Calculated properties

Within PET-OMAD-S+D3(BJ) (machine-learned potential), CsRbIn2I6 [Cm] is found to have an atomic volume of 43.8 Å³/atom.
Al₆PAs₅ [No. 21] (biaxially strained by -0.75% in the (001) plane) was studied in DFT (r2SCAN), where its atomic volume equals 22.3 Å³/atom.
Experiment gives SrHfF6 (P21/c) a volume of 15.94 Å³/atom (293 K, diffraction). Within MS0, SrHfF6 [R-3m] is found to have an atomic volume of 14.1 Å³/atom.
When Mn2B (I4/mcm) is measured, the volume is 9.29 Å³/atom (diffraction). Mn2B [I4/mcm] was studied in MS0, where its atomic volume equals 8.4 Å³/atom.
Within DFT (r2SCAN), CsVS2 [C2/c] (-3% uniaxial strain along [010]) (remark: doubtful) is found to have an atomic volume of 29.9 Å³/atom.
As measured, Lu (P63/mmc) has a volume of 29.50 Å³/atom (diffraction). Within rev-vdW-DF2, hcp lutecium is found to have an atomic volume of 27.6 Å³/atom.
Nb2VRh [P4/mmm] (+3% biaxial strain in the (001) plane) was studied in hybrid DFT (HSE06), where its atomic volume equals 16.1 Å³/atom.
LiBa₂AgP₂ [No. 187] was studied in DFT (PBEsol), where its atomic volume equals 24.9 Å³/atom.
IF (iodine(I) fluoride) [No. 63] was studied in HSE06+D3, where its atomic volume equals 32.2 Å³/atom.
Within hybrid DFT (HSE06), Zr6WPt [I4/mmm] (at 1.5 GPa) is found to have an atomic volume of 20.4 Å³/atom.
Au₆In [No. 123] was studied in hybrid DFT (HSE06), where its atomic volume equals 19.5 Å³/atom.
Within SevenNet-0 (machine-learned potential), SrPtGe₂Si [No. 107] is found to have an atomic volume of 20.3 Å³/atom.
Within DFT (r2SCAN), ScMoSnN [No. 187] is found to have an atomic volume of 15.5 Å³/atom.
Within DFT (r2SCAN), CuAu-ordered GaAs₀.₅P₀.₅ [No. 115] is found to have an atomic volume of 21.5 Å³/atom.
MgCd₂STe₂ [No. 119] was studied in rSCAN, where its atomic volume equals 31.2 Å³/atom.
Within DFT (r2SCAN), ordered CdSe₀.₅S₀.₅ [No. 156] (3:3 superlattice) is found to have an atomic volume of 27.1 Å³/atom.
Experiment gives BaCO3 (Pnma) a volume of 15.19 Å³/atom (diffraction). Within DFT (PBEsol), BaCO3 [Ama2] is found to have an atomic volume of 15.9 Å³/atom.
Within hybrid DFT (HSE06), NbPd [Pmma] is found to have an atomic volume of 16.0 Å³/atom.
Cu₃AsSe₄ [No. 121] ([001] axis strained uniaxially by +1.6%) was studied in DFT (LDA), where its atomic volume equals 20.8 Å³/atom.
Within r2SCAN+rVV10, MnNiSe2 [P-4m2] (remark: doubtful: it relaxed to a cell whose proportions differ from the given one's by over 8%) is found to have an atomic volume of 20.8 Å³/atom.
Rb₂Na₂HfTe₄ [No. 21] was studied in HISS, where its atomic volume equals 43.8 Å³/atom.
ordered Ge₀.₂₅Si₀.₇₅ [No. 10] (biaxially strained by -1% in the (010) plane) was studied in HISS, where its atomic volume equals 20.1 Å³/atom.
SrNiAgZn₂ [No. 63] was studied in DFT (PBEsol), where its atomic volume equals 19.1 Å³/atom.
ordered In₀.₅Al₀.₅Sb [No. 160] ([112̄0] axis strained uniaxially by +0.8%) was studied in DFT (PBEsol), where its atomic volume equals 31.9 Å³/atom.
zinc-blende Sn₀.₅Ge₀.₅ (biaxially strained by -0.75% in the (110) plane) was studied in DFT (LDA), where its atomic volume equals 27.4 Å³/atom.
Within PET-OMAD-S (machine-learned potential), ordered Sc₄ZrZn₀.₅Hg₀.₅ [No. 139] ([110] axis strained uniaxially by +1%) is found to have an atomic volume of 22.2 Å³/atom.
Within DFT (PBEsol), Sr₂Ir₂GaGe [No. 99] is found to have an atomic volume of 22.7 Å³/atom.
Within Stillinger-Weber (force field), Cd5S2Te3 [I-4m2] is found to have an atomic volume of 30.1 Å³/atom.
MgCu₂HfTe₄ [No. 121] was studied in PET-OMAD-S (machine-learned potential), where its atomic volume equals 29.2 Å³/atom.
Within hybrid DFT (HSE06), Ba₃Hf₂TiO₉ [No. 164] is found to have an atomic volume of 13.8 Å³/atom.
Within HSE12s, LuIn₂Al [No. 123] is found to have an atomic volume of 22.3 Å³/atom.
PtRhB₂ [No. 119] (external pressure of 4.5 GPa) was studied in rev-vdW-DF2, where its atomic volume equals 13.2 Å³/atom.